Calculated properties

With RPBE, we obtain for Al4CoRu3 (Im-3m) a mixing energy relative to AlRu and AlCo in the Pm-3m structure of -0.909 meV atom⁻¹.
Calculations on a neutral Se-on-Te antisite in Mg4S2SeTe (P3m1) (32-atom cell, from the pure elements) with SevenNet-l3i5 (machine-learned potential) yield an energy of formation of -0.92 eV.
Calculations on MgGePAs (R3m) with PET-OMat-S (machine-learned potential) yield a ΔE_f of -0.12 eV per atom.
With DFT-PBEsol, we obtain for a thin (111)-oriented layer of Bi3Sr (film thickness ~12 Å) (remark: doubtful) a density of states within about 0.2 eV of the Fermi energy of 0.673 states/eV per atom.
Calculations on a free-standing 2D crystal of arsenic triselenide (As2Se3) (C2/m) (number of layers: 2) with revPBE+D3(BJ) yield an E_vac − E_VBM of 5.02 eV.
With PET-MAD-S 1.6 (machine-learned potential), we obtain for AlInSc3N5 (I4mm) a ΔE_f of -1.53 eV per atom.
With DFT-PBEsol, we obtain for a Pd2GeSi(100) slab (Pmn2_1) (6.9 Å thick) a theoretical band-gap energy of 0.00 eV.
With r²SCAN+rVV10, we obtain for the (100) surface of NaFeAs (P4/nmm) (9.8 Å film) (remark: doubtful) a work function Φ of 3.37 eV. Measurements on NaFeAs (P4/nmm) find a work function of 2.45 eV (on the (001) face, by laser photoemission, on a cleaved crystal).
With MACE-MPA-0 (machine-learned potential), we obtain for neutral antisite Hf on the Be sublattice (site 6 of 10) in MnHfBe24 (C2/m) (relative to the pure elements, supercell of 26 atoms) an energy of formation of 0.76 eV.
With DFT-PBEsol, we obtain for a Cl substitutional on Se in Mg2SSe (P-4m2) (substitution level 1/8) a unit-cell parameter a of 4.100 Å, a unit-cell parameter c of 5.820 Å, a mean distance between the dopant and its 4 nearest neighbours of 2.639 Å and an atomic volume change ΔΩ/Ω_0 of 0.692 %.
Calculations on a WVN2(100) slab (Imm2) (7.1 Å thick) with DFT-PBE yield a density of states within about 0.2 eV of the Fermi energy of 0.543 states/eV per atom.
Calculations on the (001) surface of PtCu2Al2 (C2/m) (17.8 Å film) with DFT-PBEsol yield a work function Φ of 3.86 eV.
Calculations on a Se substitutional on Te in zinc-blende magnesium telluride (substitution level 1/16) with HSE06@PBE yield a theoretical largest gap near E_F of 3.016 eV and a theoretical energy gap between occupied and unoccupied states of 3.016 eV. In experiments on undoped MgTe (F-43m), the band gap is 3.5 eV (quoted in the Experimental column of Table 1).
Calculations on a MoWC(11-20) slab (R3m) (7.5 Å thick) with PET-OMat-S (machine-learned potential) yield an E_surf of 3.01 J/m2.
With MACE-MPA-0 (machine-learned potential), we obtain for NiAs2 (Fm-3m) a cell volume per atom of 17.1 Å³/atom. When NiAs2 (Pnnm) is measured, the volume is 16.29 Å³/atom (diffraction).
Calculations on Cu4Br3Cl (P-43m) with PBE+SOC yield a cell volume per atom of 22.5 Å³/atom.
Calculations on a Cr2WTiC2(110) slab (P4mm) (4.3 Å thick) with DFT-PBEsol (remark: doubtful) yield an average distance from each atom to its closest neighbor of 1.983 Å, a slab thickness d between the centres of the outermost atoms of 2.408 Å and a shortest interatomic contact of 1.927 Å.
With DFT (r2SCAN), we obtain for a neutral Al-site vacancy (next to 4 As) in Al3PAs2 (I-4m2) (relative to the pure elements, supercell of 30 atoms) an energy of formation of 4.61 eV.
Calculations on a sheet of WMoS4 (Cm) (2 layers) with HSE06@PBE (remark: doubtful) yield an E_vac − E_CBM of 3.77 eV.
With PBEsol+D3, we obtain for a pyrite-type germanium dioxide(001) slab (4.8 Å thick) (remark: doubtful: it includes the strain energy of another functional's geometry) an E_surf of 1.54 J/m2.
Calculations on a Sb substitutional on Se (site 1 of 2) in Cd5S3Se2 (R3m) (doped with 16.7% antimony) with PBE0 (remark: doubtful: a missing or small moment may come from starting with too little spin, or none) yield a theoretical largest gap near E_F of 0.849 eV, a theoretical energy gap between occupied and unoccupied states of 0.000 eV, a total magnetic moment per cell of 0.000 μ_B and a largest atomic spin magnetic moment of 0.000 μ_B.
Calculations on a free-standing 2D crystal of CdPSe3 (R-3) (number of layers: 2) with DFT (LDA) yield a cleavage energy of 0.18 J/m2.
With DFT (LDA), we obtain for CuAuLi4Sb2 (R3m) (remark: doubtful: it includes the strain energy of another functional's geometry) a ΔE_f of -0.50 eV per atom.
With DFT (LDA), we obtain for Al2In (P-3m1) a cell volume per atom of 19.0 Å³/atom.
Calculations on a neutral N vacancy (site 3 of 4) in HfTi5N6 (P2/m) (24-atom cell, from the pure elements) with DFT (r2SCAN) yield an energy of formation of 3.19 eV.
Calculations on a Ni5Pd(100) slab (C2/m) (7.5 Å thick) with DFT (r2SCAN) (remark: doubtful: it includes the strain energy of another functional's geometry) yield an E_surf of 2.22 J/m2.
With DFT-PBE, we obtain for an InAuTe2(11-20) slab (P3m1) (6.9 Å thick) an E_vac − E_CBM of 4.23 eV.
Calculations on a sheet of 2H-WSSe (P63mc) (1 layer) with PBE+D3(BJ) (remark: doubtful) yield an E_vac − E_VBM of 5.02 eV.
With DFT (r2SCAN), we obtain for RbInS2 (I4/mcm) a unit-cell parameter a of 8.077 Å and a unit-cell parameter c of 6.792 Å.
With vdW-DF-cx, we obtain for rock-salt silver chloride a theoretical band-gap energy of 1.04 eV. As measured, AgCl (Fm-3m) has a band gap of 3.0 eV.
Calculations on a GeBi2S2Te2(10-11) slab (R-3m) (3.5 Å thick) with DFT (r2SCAN) (remark: doubtful: it includes the strain energy of another functional's geometry) yield an E_surf of 0.27 J/m2.
Calculations on the (100) surface of Zn2Sn2GeO8 (C2/m) (5.2 Å film) with DFT-PBEsol yield a theoretical direct band gap of 2.293 eV.